With DFT-r2SCAN, we obtain for Er4Ni3Si (space group Pmm2) (remark: 4f levels left out) a theoretical band gap of 0.00 eV.
With DFT-HSE06, we obtain for trigonal W₂SeS₃ (space group P3m1, #156) a theoretical band gap of 1.42 eV.
With DFT-HSE06, we obtain for trigonal CdMg₄Se₅ (space group P3m1, #156) a theoretical band gap of 2.58 eV.
With DFT-r2SCAN, we obtain for tetragonal Ti₄ScN₅ (space group I4/m, #87) a theoretical band gap of 0.00 eV.
With DFT-HSE06, we obtain for tetragonal palladium sulfide (PdS) (space group P4₂/mmc, #131) a theoretical band gap of 0.98 eV. Experiment gives PdS (P42/m) a band gap of 1.6 eV.
With an optimally tuned hybrid with spin-orbit coupling, we obtain for monoclinic MgCu₂SiTeSe₃ (space group Cm, #8) a theoretical band gap of 1.96 eV.
With DFT-HSE06, we obtain for trigonal Zn₄MgTe₅ (space group P3m1, #156) a theoretical band gap of 2.23 eV.
Calculations on Ga3AlP4 (space group I-42m) with DD-RSH-CAM with spin-orbit coupling yield a theoretical band gap of 2.33 eV.
With G0W0 with spin-orbit coupling, we obtain for chalcopyrite zinc tin phosphide a theoretical band gap of 1.64 eV. As measured, ZnSnP2 (I-42d) has a band gap of 1.69 eV (295 K, band-to-band photoluminescence).
With evGW0, we obtain for tetragonal ZnCdMg₂O₄ (space group I-42m, #121) a theoretical band gap of 3.96 eV.
With DFT-r2SCAN, we obtain for tetragonal Ga₃Fe₂Mn₄ (space group I4/mmm, #139) a theoretical band gap of 0.00 eV.
With an optimally tuned hybrid with spin-orbit coupling, we obtain for orthorhombic cesium strontium iodide (CsSrI₃) (space group Cmcm, #63) a theoretical band gap of 6.05 eV.
Calculations on rhombohedral AlGaSb₂ (space group R3m, #160) with HSE06+D3 yield a theoretical band gap of 1.21 eV.
With DFT-r2SCAN, we obtain for CuIrO4 (space group Cmmm) a theoretical band gap of 0.00 eV.
Calculations on triclinic V₄NiCuO₁₂ (space group P-1, #2) with r2SCAN+U yield a theoretical band gap of 1.90 eV.
Calculations on cubic Zn₃CdS₄ (space group P-43m, #215) with DFT-HSE06 yield a theoretical band gap of 2.88 eV. In experiments on Cd0.25Zn0.75S (alloy, P63mc), the band gap is 3.2 eV (film, optical absorption).
Calculations on Cu3TaTe4 (space group P-43m) with DFT-HSE06 yield a theoretical band gap of 1.86 eV.
Calculations on γ′-GaSe (space group R-3m) with HSE06+D3 yield a theoretical band gap of 1.67 eV. In experiments on GaSe (phase not stated), the band gap is 2.09 eV (298 K).
Calculations on luzonite AlGa₃As₄ with G0W0 with spin-orbit coupling yield a theoretical band gap of 1.72 eV. Experiment gives Ga0.75Al0.25As (alloy, F-43m) a band gap of 1.81 eV (film, 300 K, direct, reflectivity).
Calculations on fcc copper with r2SCAN+rVV10 yield a theoretical band gap of 0.00 eV. Measurements on Cu (Fm-3m) find a band gap of 0 eV (a metal, no gap).
Calculations on CuInCl4 (space group P-42c) with DD-r2SCANH with spin-orbit coupling yield a theoretical band gap of 4.10 eV.
With DFT-HSE06, we obtain for anti-K2NiF4-type Ca₄Sb₂O a theoretical band gap of 1.56 eV.
With DFT-r2SCAN, we obtain for tetragonal AlZn₂Ti (space group P4/mmm, #123) a theoretical band gap of 0.00 eV.
Calculations on spinel ZnGa2O4 (space group Fd-3m) with DFT-HSE06 yield a theoretical band gap of 4.39 eV.